Simulation summary

| Crystal | Space group | Case | Theory | Remark | Result | observed |
|---|---|---|---|---|---|---|
| MoLu3O6 | R-3 | - | DFT-r2SCAN | doubtful: the run may have ended in a false, metastable or unconverged electronic or spin state | largest spin moment on one atom 1.189 μB | - |
| Au3Rb2KCs3Cl3 | Cm | - | SCAN+rVV10 | doubtful | hole mass (harmonic mean over directions) 4.102 m_e | - |
| Ac2MgO4 | I4/mmm | - | N12 | - | bulk modulus 142 GPa | - |
| ordered BaS0.5Te0.5 | R3m | - | DFT-PBEsol | - | lowest optical phonon at the zone centre (negative if imaginary) 68.63 cm⁻¹; mean lattice thermal conductivity at 300 K 2.435 W/(m K); lattice thermal conductivity across the c axis at 300 K 2.322 W/(m K); lattice thermal conductivity along the c axis at 300 K 2.660 W/(m K); mean lattice thermal conductivity at 300 K with a single isotope of each element 2.456 W/(m K) | - |
| Zn2Sr | P4/nmm | - | DFT-r2SCAN | - | volume 24.7 Å³/atom | Zn2Sr (Imma): volume 24.28 Å³/atom (diffraction) |
| PtSr2H4 | I4/mmm | (001)-plane biaxial strain: -1% | vdW-DF3-opt1 | - | energy relative to the unstrained cell 1.037 meV/atom; mean in-plane stress, positive in tension -1.047 GPa | - |
| PtV2HfS8 | C2/m | - | DFT-HSE06 | - | net magnetic moment 0.17 μB/atom | - |
| HgMn3S3Te | Pmm2 | - | DFT-HSE06 | not the ground state | calculated band gap 1.14 eV | - |
| Cu2NiAg | Pmm2 | - | DFT-r2SCAN | - | density 9.648 g/cm³; mean distance to the nearest neighbour 2.514 Å; lattice constant a 2.717 Å; lattice constant b 3.352 Å; lattice constant c 5.549 Å; mean distance from the Ag site to its 12 nearest neighbours 2.682 Å | - |
| ordered Cs1.5K0.5Se | P-4m2 | - | r²SCAN-L | - | volume 46.8 Å³/atom | - |
| CdPb3Te4 | Pmmm | - | SevenNet-l3i5 (machine-learned potential) | - | shear modulus (Hill average) 19.62 GPa; Young's modulus (Hill average) 50.60 GPa; highest zone-centre vibration of the computed cell 109.1 cm⁻¹; Poisson's ratio (Hill average) 0.289; longitudinal speed of sound in a polycrystal 2.941 km/s; transverse speed of sound in a polycrystal 1.601 km/s | - |
| Nb3AgO8 | C2/c | - | DFT-PBEsol | - | volume 12.4 Å³/atom | Nb3AgO8 (Ibam): volume 11.16 Å³/atom (diffraction) |
| Cu6BSn2 | Fm-3m | - | DFT-PBEsol | without LO-TO splitting | highest zone-center phonon frequency 519 cm-1 | - |
| B2PSb | R3m | (0001)-plane biaxial strain: +4.5% | DFT-r2SCAN | - | calculated band gap 0.73 eV | - |
| Cd4Mg2S3Se3 | Cm | using the Mg2Pb4S3Se3 cell parameters | vdW-DF-cx | - | calculated smallest direct gap 0.500 eV | - |
| Na2Li2SrP2 | R-3m | - | r²SCAN+D3(BJ)-ATM | - | volume 20.4 Å³/atom | - |
| Al3Ag2Ta | P4mm | - | DFT-r2SCAN | - | resistivity times mean free path, ρλ (along c) 19.21 10⁻¹⁶ Ω m² | - |
| WV4 | R-3m | - | PET-MAD-S 1.6 (machine-learned potential) | - | bulk modulus 153 GPa | - |
| VCo2Si3 | P-4m2 | - | RPA@r²SCAN | - | formation energy -0.33 eV/atom | - |
| ordered Sc0.5Ga0.5N | P3m1 | -4.5% strain applied along the [1-100] axis | PET-MAD-S 1.6 (machine-learned potential) | without LO-TO splitting | highest zone-center phonon frequency 659 cm-1 | - |
| CuLi2PS4 | I-4 | - | HSE06+BSE | - | binding energy of the lowest direct exciton 0.478 eV; refractive index at 589 nm with excitons 2.490 | - |
| NaCl-type mercury selenide | - | - | M06-SX | - | calculated band gap 0.00 eV | HgSe (F-43m): band gap 0.0 eV (zero-gap material) |
| BaAsF | Cmcm | (001)-plane biaxial strain: +1% | r²SCAN+SOC | - | volume 24.4 Å³/atom | - |
| MgSiPSb | I2_12_12_1 | - | DFT-HSE06 | - | lowest optical phonon at the zone centre (negative if imaginary) 85.99 cm⁻¹ | - |